We ran GGA-PBEsol on a neutral Sc vacancy (V(Sc)) in Sc2SiO5 (I41/amd) (32-atom cell) and found that its theoretical widest gap in the density of states around EF is 2.952 eV and its theoretical ε(lowest unoccupied) − ε(highest occupied) is 0.000 eV.

We ran LDA on Hf substituting for Sc (next to 3 In, 3 Sb and 2 Sc) in Sc10In3Sb3 (P-62m) (1 in 20) and found that its electronic DOS in a window of about ±0.4 eV centered on the Fermi energy is 0.877 states/eV per atom.

When Ti2ZnAl(110) surface (P4/mmm) (7.9 Å film) is calculated with HSE06 (remark: doubtful: it includes the strain energy of another functional's geometry), the surface energy per unit area is 1.88 J/m2.

We ran LDA (VWN) on VMo (Pmmn) and found that its electronic DOS in a window of about ±0.4 eV centered on the Fermi energy is 0.867 states/eV per atom.

We ran HSE06 on a slab model of the (0001) surface of Ti2VMo2 (about 14 Å thick (on the ordered crystal's own axes)) and found that its vacuum work function is 3.45 eV.

We ran r²SCAN on Ta2WRu9 (P4/mmm) and found that its electronic DOS in a window of about ±0.4 eV centered on the Fermi energy is 1.007 states/eV per atom.

We ran mBEEF on Nb2AlC MAX phase and found that its electronic DOS in a window of about ±0.4 eV centered on the Fermi energy is 0.349 states/eV per atom.

We ran GGA-PBEsol on TiIr5(100) surface (Cmmm) (7.6 Å film) and found that its electronic DOS in a window of about ±0.2 eV centered on the Fermi energy is 1.136 states/eV per atom.

When InGa4P5 (R3m) is calculated with MACE-MPA-0+D3(BJ) (machine-learned potential), the E_form is -0.34 eV atom⁻¹.

We ran MACE-MPA-0 (machine-learned potential) on AcOH (R-3m) and found that its E_form is -2.22 eV atom⁻¹.

In experiments on Rb2CuTaS4 (Fddd), a = 5.598, b = 13.512, c = 23.854 Å (diffraction, on the paper's own axes). When Rb2CuTaS4 (Fddd) is calculated with r²SCAN, the lattice constant a is 5.576 Å, the unit cell dimension b is 13.64 Å, the cell parameter along the c axis is 24.05 Å, the mass density is 3.950 g/cm³, the average nearest-neighbor distance ⟨dNN⟩ is 2.590 Å and the shortest interatomic contact is 2.284 Å.

We ran TM on a neutral As vacancy (V(As)) (next to 2 Al and 2 Ga) in Ga5AlN4As2 (Cm) (36-atom cell) and found that its theoretical ε(lowest unoccupied) − ε(highest occupied) is 0.000 eV.

When Fe substituting for Pt (Fe(Pt)) (site 2 of 4) in PtSeTe (P3m1) (25% Fe) is calculated with r2SCAN+rVV10, the lattice constant a is 3.866 Å, the cell parameter along the c axis is 21.18 Å, the average bond length at the dopant site (6 nearest neighbors) is 2.662 Å and the per-atom volume change ΔV/V0 is 0.384 %.

We ran HSE06 on the (110) surface of YRhGe (Pnma) (9.1 Å film) (remark: doubtful: it includes the strain energy of another functional's geometry) and found that its surface energy per unit area is 1.81 J/m2.

We ran GGA-PBEsol on a neutral Sb vacancy (site 5 of 6) in a sheet of Sb6S4Te5 (30-atom cell) and found that its thickness excluding van der Waals radii is 7.247 Å, its mean radial shift ⟨Δr⟩ of the defect's first neighbours (negative if inward) is 0.203 Å and its largest host-atom relaxation distance is 0.590 Å.

We ran r²SCAN on a slab model of the (001) surface of InI2 (about 11 Å thick, with Cl for the outermost I) and found that its VBM depth below vacuum is 6.47 eV.

We ran r²SCAN on TaMoO4(110) surface (I41md) (7.3 Å film) and found that its average nearest-neighbor distance ⟨dNN⟩ is 1.932 Å, its slab thickness d between the centres of the outermost atoms is 7.504 Å and its shortest interatomic contact is 1.878 Å.

When Pd2PtGe2(010) surface (Cmc21) (6.8 Å film) is calculated with HSE06, the vacuum work function is 4.46 eV.

When F substituting for B (F(B)) in V3B2 (P4/mbm) (1 in 12) is calculated with HSE06, the electronic DOS in a window of about ±0.4 eV centered on the Fermi energy is 0.270 states/eV per atom.

When Rh substituting for Co (Rh(Co)) in Y2RuCo (P4/mmm) (1 in 8) is calculated with r²SCAN (remark: doubtful: two programs disagree under PBEsol), the maximum site-projected spin moment is 1.452 μB.

When La2PdCu3Ge4 (P-4m2) is calculated with HISS, the electronic DOS in a window of about ±0.4 eV centered on the Fermi energy is 0.323 states/eV per atom.

We ran HSE06 on Mg4PdZn2(0001) surface (R-3m) (21.6 Å film) and found that its electronic DOS in a window of about ±0.2 eV centered on the Fermi energy is 0.297 states/eV per atom.

When Mg4BC (P3m1) is calculated with r²SCAN, the E_form is 0.05 eV atom⁻¹.

When a neutral B vacancy (V(B)) in NbPtB (Cmcm) (30-atom cell, from the pure elements) is calculated with r2SCAN+rVV10 (remark: doubtful: it includes the strain energy of another functional's geometry), the formation energy E_f is 2.52 eV.

Experimentally, SiC (P63mc) has a band gap of 3.26 eV (4H, indirect). We ran HSE06 on 4H-SiC (P63mc) and found that its theoretical widest gap in the density of states around EF is 3.166 eV and its theoretical ε(lowest unoccupied) − ε(highest occupied) is 3.166 eV.

We ran HSE06 on Ga2Al3AsSb4(010) surface (Cm) (4.3 Å film) and found that its theoretical band gap is 2.04 eV.

We ran vdW-DF-cx on Rb substituting for Ba (Rb(Ba)) in BaLa2O4 (Fd-3m) (1 in 4) (remark: doubtful: the moment doesn't fit the electron count, so bands are partly filled on this k-mesh) and found that its M_tot per cell is 0.668 μB and its maximum site-projected spin moment is 0.073 μB.

When AgHg2I5 (P1) is calculated with HSE06, the theoretical widest gap in the density of states around EF is 2.373 eV and the theoretical ε(lowest unoccupied) − ε(highest occupied) is 2.373 eV.

When Ba2NH (P-3m1) is calculated with HSE06, the Voigt–Reuss–Hill shear modulus is 18.48 GPa, the Hill Young's modulus EH is 46.79 GPa, the elastic stiffness c11 is 70.63 GPa, the elastic stiffness c12 is 36.87 GPa, the elastic stiffness c13 is 6.34 GPa and the elastic stiffness c33 is 65.62 GPa.

When a neutral Pt vacancy (V(Pt)) (site 1 of 4) in FePt9Cu2 (P4/mmm) (48-atom cell) is calculated with GGA-PBEsol (remark: not the ground state), the electronic DOS in a window of about ±0.4 eV centered on the Fermi energy is 0.901 states/eV per atom, the spin polarisation in the vicinity of the Fermi level is -10.41 % and the maximum site-projected spin moment is 3.192 μB.

When a neutral Al interstitial in Hf2AlN (R-3m) (28-atom cell, from the pure elements) is calculated with optB88-vdW (remark: doubtful: it includes the strain energy of another functional's geometry), the formation energy E_f is 2.36 eV.

We ran MACE-MPA-0 (machine-learned potential) on Y3Au4Ga2(010) surface (C2/m) (6.8 Å film) and found that its surface energy per unit area is 1.08 J/m2.